Within DFT-PBEsol, MgHgSi$_{2}$As$_{4}$ [No. 82] is found to have a volume of 23.6 Å³ per atom.
Ag$_{2}$PbSiTe$_{4}$ [No. 121] was studied in DFT-PBEsol, where its volume equals 32.5 Å³ per atom.
GeBiSe$_{3}$ [No. 148] (cell parameters taken from SiBiSe$_{3}$) was studied in HSE06+D3(BJ), where its calculated band gap equals 0.74 eV.
Within hybrid DFT (HSE06), orthorhombic SrPbO3 [Pnma] is found to have a calculated band gap of 1.40 eV. In the lab, it shows a band gap of 1.76 eV (optical).
the Cd-Mn-Sn compound CdMnSn [No. 129] was studied in hybrid DFT (HSE06) (remark: not the ground state), where its calculated band gap equals 0.00 eV.
Within DFT (r2SCAN), Ni4InAl3 [P4/mmm] is found to have a density of states within about 0.2 eV of the Fermi level of 0.401 states/eV per atom.
the Li-Zr-Bi compound LiZrBi [No. 129] was studied in MACE-MPA-0 (machine-learned potential), where its bulk modulus equals 30 GPa.
Within hybrid DFT (HSE06), AgAl2O3Br [Cm] is found to have a lowest optical phonon at the zone centre (negative if imaginary) of 36.95 cm⁻¹.
Within DFT (r2SCAN), the Sc-Co-Zn compound ScCo$_{4}$Zn [No. 216] (uniaxial strain ε = +1.5% along [111]) is found to have a calculated band gap of 0.00 eV.
Within DFT-PBEsol, KMgRhH6 [F-43m] is found to have an energy of formation of -0.28 eV per atom.
Sc$_{4}$AsSbBi$_{2}$ [No. 10] was studied in DFT-PBEsol, where its bulk modulus equals 73 GPa.
the Au-Pd compound AuPd$_{2}$ [No. 225] was studied in SevenNet-0 (machine-learned potential), where its highest zone-centre vibration of the computed cell equals 163.0 cm⁻¹.
Cd$_{2}$ZnS$_{2}$Se [No. 44] was studied in PET-OMAD-S (machine-learned potential), where its mean lattice thermal conductivity at 300 K equals 9.779 W/(m K) and its mean lattice thermal conductivity at 300 K with a single isotope of each element equals 10.09 W/(m K).
ordered Mg$_{0.5}$Zn$_{0.5}$O [No. 31] ((001) biaxial strain, ε = +1.6%) was studied in DFT (LDA), where its energy relative to the unstrained cell equals 2.311 meV/atom and its mean in-plane stress, positive in tension equals 1.981 GPa.
Hf2PtS5Se [P3m1] (+2% uniaxial strain along [1-100]) was studied in PBEsol+SOC, where its calculated smallest direct gap equals 1.041 eV.
Pb$_{2}$P$_{2}$Te$_{5}$ [No. 164] was studied in r2SCAN+rVV10, where its volume equals 29.1 Å³ per atom.